First-principles data

Formula; Symmetry; Case; Theory; E_form [eV per atom]; observed
D019 Ti3In; P63/mmc; -; r²SCAN; -0.18; -
AuNpN; No. 129; -; r²SCAN; -1.14; -
Hf3Si2; No. 127; -; r²SCAN; -0.84; -
corundum (Al2O3); -; -; r²SCAN; -3.31; formation enthalpy -1669.8 kJ/mol, or -3.4612 eV/atom (α (corundum), 298 K)
YZrN2; R-3m; -; r²SCAN; -1.97; -
LaY2Au3; Cmmm; -; r²SCAN; -0.88; -
LiCu4; I4/m; -; r²SCAN; -0.01; -
Sr3Al2P4; C2/c; -; r2SCAN+rVV10; -1.19; -
Mg3Se2S; No. 36; -; r²SCAN; -1.53; -
Ti3AlC4; No. 221; -; r²SCAN; -0.55; -
V5Se8; C2/m; -; r2SCAN+rVV10; -0.99; -
Al2Si2O7; No. 15; -; r²SCAN; -3.15; Al2Si2O7 (phase not stated): formation enthalpy -767.5 kcal/mol (298 K)
NaSnSe2; No. 2; NSP calculation; r²SCAN; -0.78; -
η2-CuAl; No. 12; -; r²SCAN; -0.24; formation enthalpy -9.8 kcal/mol (298 K)
AlOF; Pnma; -; r²SCAN; -3.52; -
Ca3Al2As4; C2/c; -; r²SCAN; -1.15; -
Heusler Fe2MnGe; -; -; revTPSS; -0.21; -
ZnIn2SnO6; R3; -; r²SCAN; -1.77; -
SrGeSe2; No. 62; -; r2SCAN+rVV10; -1.22; -
Li4Hg3Sb; No. 139; -; r2SCAN+rVV10; -0.42; -
VB; No. 62; -; r2SCAN+rVV10; -0.93; VB (Cmcm): formation enthalpy -33.1 kcal/mol (298 K)
PuGaSb2; No. 20; -; r²SCAN; -0.59; -
HfPtZn2; No. 216; -; r²SCAN; -0.61; -
Ag2GeTe3; No. 44; -; r2SCAN+rVV10; -0.04; -
Tm2FeAl3; No. 194; -; r²SCAN; -0.46; -
Zn2GaO2N; No. 186; -; r2SCAN+rVV10; -1.35; -
Ir2Si; Pnma; -; r²SCAN; -0.49; -
Heusler Co2FeSi; -; -; r²SCAN; -0.42; formation enthalpy -154 kJ/mol (powder, 298 K, high-temperature direct synthesis calorimetry)
UMn6Ge6; Immm; -; r²SCAN; -0.20; -
Zr2Ru5SiB2; P4/mbm; -; r²SCAN; -0.77; -
Fe3CoB4; No. 6; -; r²SCAN; -0.24; -
La4CoSn; No. 216; -; r²SCAN; -0.28; -